Calculated properties

r²SCAN run on Ba2Ca2Au4As3P (Cm), at 1 GPa finished: volume per atom = 24.0 Å^3/atom
HSE06 run on chalcopyrite magnesium silicon arsenide, -1.5% biaxial strain in the (001) plane finished: volume per atom = 23.2 Å^3/atom
GGA-PBEsol run on ZrGeO4 (I41/amd), +0.5% biaxial strain in the (001) plane finished: volume per atom = 11.8 Å^3/atom; vs experiment: unstrained ZrGeO4 (I41/a): volume 10.41 Å³/atom (diffraction)
GGA-PBEsol run on nickel monoboride (P6_3/mmc) finished: volume per atom = 8.3 Å^3/atom; vs experiment: NiB (Cmcm): volume 8.02 Å³/atom (diffraction)